DFT results

Cu<sub>24</sub>Al<sub>7</sub>As in Pm-3m, #221, (211) slab by r2SCAN => surface energy 1.57 J/m2
cubic double perovskite Ba<sub>2</sub>CaMoO<sub>6</sub> by HSE06 => theoretical band gap 3.46 eV
TlMg<sub>3</sub>Zn<sub>8</sub>Te<sub>12</sub> in P1, #1, (100) slab by r2SCAN => surface energy 0.30 J/m2
Li29MgZnO(CN2)15(NH2) in Cm by r²SCAN+rVV10 => hole self-trapping energy 0.99 eV, depth of the self-trapped hole's level 2.48 eV
AgAu<sub>2</sub>Al<sub>3</sub>O<sub>6</sub> in C2/m, #12 by r2SCAN => theoretical band gap 1.12 eV
CoMoTeO<sub>6</sub> in P2<sub>1</sub>2<sub>1</sub>2, #18 by r²SCAN+U+rVV10 => largest atomic moment 2.61 μB, magnetisation 0.00 T, lead of parallel spins over the best other order -12 meV per magnetic atom [measured: ordered moment 3.444 μB (single crystal, for Co, 5 K, single-crystal neutron diffraction)]
NbGa3 in I4/mmm by r2SCAN => volume 15.7 Å³/atom [measured: volume 15.65 Å³/atom (293 K, diffraction)]
Nb<sub>5</sub>Si<sub>3</sub>P in P6<sub>3</sub>/mcm, #193 by r2SCAN => bulk modulus 195 GPa